Calculated properties

Within HSE06 hybrid DFT, CsNaHfF6 (Amm2, orthorhombic) is found to have a formation energy per atom of -3.47 eV per atom.

Within r2SCAN meta-GGA, Na2Mn(SO4)F2 (C2/m, monoclinic) is found to have a formation energy per atom of -2.22 eV per atom.

Within r2SCAN meta-GGA, LuZrAl2 (R3m, rhombohedral) is found to have a formation energy per atom of -0.48 eV per atom.

Within r2SCAN meta-GGA, ZnF2 (Pa-3, cubic) is found to have a density of 5.44 g/cc, an energy relative to competing phases of 33 meV per atom and a cohesive energy of 3.63 eV per atom. In experiments on ZnF2 (P42/mnm), the density is 4.95 g/cm³ (298 K) and the cohesive energy is 3.63 eV per atom (heats of formation).

Ba2BiCoO6 (I4/mmm, tetragonal) was studied in r²SCAN+U, where its computed electronic band gap equals 0.49 eV.

Within r²SCAN+rVV10, MnNiSi (P4/nmm) is found to have a computed electronic band gap of 0.00 eV.

Within r²SCAN+U, CdFeO3 (P-1, triclinic) is found to have a computed minimum direct energy gap of 0.93 eV.

MgSnO2(OH)2 (P21/c, monoclinic) was studied in r²SCAN+rVV10, where its density equals 4.94 g/cc and its cohesive energy equals 4.61 eV per atom.

Within HSE06 hybrid DFT, Li6BN3 (R-3m) is found to have a computed minimum direct energy gap of 1.69 eV, a density of 1.66 g/cc and an energy relative to competing phases of 69 meV per atom.

Within r²SCAN+U, WF3 (R32, rhombohedral) is found to have a cell volume per atom of 14.7 Å^3/atom.

Within r²SCAN+U, CrBTeO5 (P21/m) is found to have a maximum on-site magnetic moment of 2.42 μ_B, a magnetisation μ_0M of 0.00 T and an energy of the lowest non-ferromagnetic order relative to the ferromagnetic state of -1 meV per magnetic atom.

MgNiO2 (C2/m, monoclinic) (element: Ni) was studied in PBEsol+U+V, where its mean U_LR equals 7.40 eV, its average metal–ligand intersite Hubbard V from linear response equals 0.73 eV and its PBEsol+U+V d-orbital weight at the VBM equals 13 %.

Within HSE06 hybrid DFT, B2SbAs (I-42d, tetragonal) is found to have a magnetization M of 0.00 μB/atom.

MgVMoO4 (Imma, orthorhombic) was studied in r²SCAN+U, where its density equals 4.90 g/cc and its energy relative to competing phases equals 4 meV per atom.

O3-NaScO2 was studied in HSE06 hybrid DFT, where its computed electronic band gap equals 5.83 eV.

Within r2SCAN meta-GGA, CsCuF4 (I4/mcm, tetragonal) is found to have a cell volume per atom of 19.7 Å^3/atom.

Within DFT (PBE), CsNbCl6 (P6322) is found to have a density of 1.91 g/cc and a cohesive energy of 3.58 eV per atom.

Within DFT (PBE), SrBr (Fm-3m, cubic) is found to have a density of 4.14 g/cc, an energy relative to competing phases of 282 meV per atom, a cohesive energy of 2.83 eV per atom and a total DOS at the Fermi energy of 0.76 per eV per atom.

Within r²SCAN+rVV10, La3MoN5 (I4/mcm, tetragonal) is found to have a cell volume per atom of 15.5 Å^3/atom.

cryolite-type Na3YBr6 (P21/c) was studied in DFT (PBE), where its magnetization M equals 0.00 μB/atom.

Ba2LuPaO6 (Fm-3m, cubic) was studied in r2SCAN meta-GGA, where its formation energy per atom equals -3.63 eV per atom.

AlBO3 (C2/c, monoclinic) was studied in DFT (PBE), where its cell volume per atom equals 7.7 Å^3/atom. In the lab, AlBO3 (R-3c) shows a volume of 7.91 Å³/atom (diffraction).

CaIBr (P3m1, trigonal) was studied in DFT (PBE), where its computed electronic band gap equals 4.05 eV.

AcMg4P3Te (P3m1, trigonal) was studied in r²SCANh, where its computed electronic band gap equals 1.55 eV.